Calculated properties

Pt2 S1 Se5 Te2 Zr2 (#6); HSE06 (remark: doubtful); calculated band gap 0.2 eV
SrMgSn (Pnma); LDA; calculated band gap 0.0 eV
Al4 Cu1 Mo1 (#123), (101) slab, 6.7 Å slab; r²SCAN+SOC; calculated band gap 0.0 eV
cesium silver bismuth chloride (#87), (100) slab, 11.3 Å slab; PBEsol; calculated band gap 1.5 eV; vs observed: bulk Cs2AgBiCl6 (double perovskite, Fm-3m): band gap 2.77 eV
C2 Cu1 Ga1 Nb4 (#187); HSE06; calculated band gap 0.0 eV
platinum disulfide (#166), 2D form, 3 ML; TASK; calculated band gap 1.5 eV; vs observed: PtS2 (1T layered, P-3m1): band gap 1.03 eV (few layers, film, 3.8 nm, 77 K, STS)
MoFe4 (I4/m), (110) surface, 13.5 Å film; PBEsol+DMFT; calculated band gap 0.0 eV
Zr4SnC2Se (P-6m2), (11-20) surface, 8.5 Å film; HSE06; calculated band gap 0.0 eV
B2 Lu1 O6 Sc1 (#148); HSE06; calculated band gap 6.6 eV
Pd8 Pt1 Sn2, slab cut parallel to the (001) plane, slab thickness of about 12 Å, surface indexed in the ordered cell; HSE06; calculated band gap 0.0 eV
C1 Sb2 Ta2 (#166); rVV10; calculated band gap 0.0 eV
Ga1 Ir2 Ni5 (#69); HSE06; calculated band gap 0.0 eV
La2BiTe (I41/amd); WC; calculated band gap 0.0 eV
In2 Rh1 (#189), (10-10) slab, 19.2 Å slab; r2SCAN; calculated band gap 0.0 eV
In1 La3 Mn1 S7 (#173); B1WC (remark: not the ground state; doubtful); calculated band gap 2.7 eV
Al1 Ga1 In1 N4 Sc1 (#6); LAK; calculated band gap 2.5 eV